DFT results

Formula & Symmetry & Theory & Mean atomic volume [Å³ per atom] & expt. \\
\hline
YMn2H & C2 & DFT-r2SCAN & 15.4 & - \\
RuAl3 & I4/mmm & DFT-r2SCAN & 14.2 & - \\
ZnGa2SiN4 & I-42m & DFT-r2SCAN & 10.8 & - \\
Cs3KHf2O6 & Pmc2_1 & DFT-r2SCAN & 20.7 & - \\
As2TeS2 & C2 & r2SCAN+rVV10 & 26.4 & - \\
Be2N & R-3m & r2SCAN+D3 & 8.2 & - \\
KLa2Ga3Ge5As4O2 & P2_1/m & DFT-HSE06 & 22.8 & - \\
Fe3RuO6 & R3 & r2SCAN+U & 10.4 & - \\
Cu4Co3AlO8 & R-3m & r2SCAN+U & 9.9 & - \\
Na3CaFe2(PO4)3 & R-3c & r2SCAN+U & 12.0 & - \\
Mg3In2B2 & R-3m & DFT-r2SCAN & 16.8 & - \\
LiCu3HfTiO6 & C2 & DFT-HSE06 & 12.0 & - \\
BiVO4 & I-42m & DFT-r2SCAN & 13.7 & BiVO4 (Pbcn): volume = 13.51 Å³/atom (diffraction) \\
Ru2Ir3Be & P4/mmm & DFT-r2SCAN & 12.8 & - \\
Nd2B3C2 & Cmmm & DFT-r2SCAN & 13.4 & - \\
Ti3Ge & I-4 & DFT-r2SCAN & 16.7 & - \\